Computed values

| Formula | Space group | Case | Method | Result | experiment |
|---|---|---|---|---|---|
| rhombohedral U2CaSrO8 | R-3m | - | HSE | calculated energy gap 3.67 eV | - |
| orthorhombic Ag | Cmmm | - | r2SCAN+rVV10 | volume 18.3 Å3/atom | Ag (Fm-3m): volume = 17.06 Å³/atom (diffraction) |
| Ti2V2Au6N3 | R-3m | - | r²SCAN | crystallographic density D_x 13.40 g/cm³; energy relative to the most stable decomposition products 5 meV/atom; E_coh 4.97 eV atom⁻¹; N(E_F) 0.32 per eV per atom | - |
| tetragonal Al2TaTi (111) surface | P4/mmm | - | r²SCAN | WF 4.53 eV | - |
| hexagonal TaBe3N3 | P-6m2 | - | r²SCAN | E_form -1.16 eV atom⁻¹ | - |
| triclinic Sn3Mg2O8 | P-1 | - | DD-RSH-CAM with spin-orbit coupling | calculated energy by which the lowest direct gap exceeds the band gap with the DD-RSH-CAM functional 0.09 eV | - |
| dolomite-type CaSnB2O6 | - | neutral vacant oxygen site | r²SCAN | total magnetic moment difference (cell with one vacancy minus perfect cell) 0.00 μB | - |
| LuPaO4 | C2/m | interstitial He | r²SCAN | single-atom helium binding energy in the host -0.94 eV; relaxation volume Ω_rel of an interstitial helium atom 2.0 Å³; change in total magnetic moment of the cell on adding one He atom 0.00 μB | - |